Computed values

compound & space group & case & functional & remark & result & experiment \\
\hline
Rb4GaVF12 & P-3m1 & neutral O interstitial, 36-atom cell & DFT (PBEsol) & - & greatest distance moved by any host atom 0.834 Å & - \\
Mo-Fe compound MoFe & Cmme & (010) slab, 6.3 Å film & DFT (PBEsol) & - & total magnetic moment per atom 1.03 μB/atom & - \\
niobium boride (Nb3B2) & P4/mbm & Cr-on-Nb substitution (6-fold site), 1 in 18 & DFT (PBEsol) & doubtful: it includes the strain energy of another functional's geometry & substitution energy E_sub 1.40 eV & - \\
H2CdO2 & P-3m1 & Al substituting for Cd, under +1% of biaxial strain in the (0001) plane (on the ordered crystal's own axes), 1 in 6 & PET-OMat-S (machine-learned potential) & doubtful: it includes the strain energy of another functional's geometry & substitution energy E_sub -3.08 eV & - \\
yttrium nickel carbide (YNiC2) & Amm2 & - & DFT (PBEsol) & - & volume 11.8 Å^3/atom & - \\
Sc2BiSbSe4Te2 & Cm & sheet, 1 layer & vdW-DF-cx & - & computed direct band gap 1.396 eV & - \\
hafnium titanium oxide (HfTi3O8) & Pm & neutral O vacancy (site 2 of 8), 24-atom cell & hybrid DFT (HSE06) & - & computed widest band gap in the vicinity of the Fermi level 3.116 eV; computed HOMO-LUMO gap 1.125 eV & - \\
GeSb2Se4 & R3m & - & hybrid DFT (HSE06) & doubtful: the step to a band edge, which was taken from another method's bands, may not hold here & computed band gap 0.37 eV & - \\
TiSn3S4Se4 & C2/m & neutral Se-on-Sn antisite (next to 2 S and 4 Se), 24-atom cell & DFT (r2SCAN) & doubtful: the average over energy may be far from the value at the Fermi level itself, and can even change the other way & electronic DOS in a window of about ±0.4 eV centered on the Fermi energy 0.116 states/eV per atom & - \\
TiHfSrBaO6 & I-4 & - & DFT (PBEsol) & - & CBM effective mass 0.65 m₀ & - \\
Ga2InPSb2 (11-20) surface & P3m1 & 4.3 Å film & DFT (PBE) & - & conduction band minimum below the vacuum level 3.79 eV & - \\
Li-Ag compound Li3Ag & Pm-3m & - & DFT (PBEsol) & doubtful: the cell and its end members may not have kept one structure & mixing energy relative to Li and Ag in the Fm-3m structure -111.9 meV atom⁻¹ & - \\
cobalt nickel silicide (CoNiSi2) & - & (010) thin film, about 12 Å thick (on the ordered crystal's own axes), with Ir for the outermost Co & DFT (PBEsol) & - & average nearest-neighbor distance 2.268 Å; distance between the outermost atomic planes 10.86 Å; nearest-neighbour distance from a substitution site to the rest of the slab 2.267 Å & - \\
cubic Ca3PCl3 & - & neutral Ca vacancy, 28-atom cell & DFT (PBE) & doubtful: the moment doesn't fit the electron count, so bands are partly filled on this k-mesh & total spin moment per cell 1.145 μB; max. atomic spin moment ms 0.190 μB & - \\
Fe2AsI & P4mm & 2D form, 4 layers & rev-vdW-DF2 & - & average nearest-neighbor distance 2.480 Å; distance between the outermost atomic planes 22.06 Å; mean interlayer d-spacing 6.141 Å & - \\
lithium manganese arsenide (LiMnAs) & P4/nmm & - & DFT (r2SCAN) & - & electronic DOS in a window of about ±0.4 eV centered on the Fermi energy 0.031 states/eV per atom; max. atomic spin moment ms 3.784 μB & ordered moment = 3.72 μB (for Mn, at 1.6 K, by neutron diffraction, on a powder) \\
Co-Cu-Al compound CoCuAl & F-43m & (110) slab, 3.9 Å film & DFT (r2SCAN) & doubtful: it includes the strain energy of another functional's geometry & E_surf 1.23 J/m^2 & - \\
iron cobalt boride (FeCoB2) & - & (010) thin film, about 8 Å thick (on the ordered crystal's own axes), with Ni for the outermost Fe & DFT (PBEsol) & - & electronic DOS in a window of about ±0.2 eV centered on the Fermi energy 0.662 states/eV per atom; spin polarization around the Fermi energy -11.04 %; max. atomic spin moment ms 1.013 μB & - \\
BiInTe3 & C2/m & - & SevenNet-0+D3(BJ) (machine-learned potential) & - & volume 31.8 Å^3/atom & - \\
CdSnO3 & Pnma & (001) surface, 11.1 Å film & r2SCAN+D3(BJ) & - & ionization energy 6.89 eV & - \\
Sn4Si3GeO16 & Imm2 & - & DFT (PBE) & - & reciprocal of the direction-averaged inverse hole effective mass 1.561 m₀; maximum zone-centre phonon frequency ω_max of the modelled cell 823.7 cm⁻¹ & - \\
Pt5PdGeSi5 & P4mm & - & r2SCAN+D3(BJ)-ATM & - & electronic DOS in a window of about ±0.4 eV centered on the Fermi energy 0.165 states/eV per atom & - \\
WGeSi (100) surface & I4mm & 6.5 Å film & DFT (PBE) & - & work function Φ 4.84 eV & - \\
Cs2GeF6 (caesium hexafluorogermanate) & Fm-3m & - & PBE+D3(BJ) & - & maximum zone-centre phonon frequency ω_max of the modelled cell 540.3 cm⁻¹ & - \\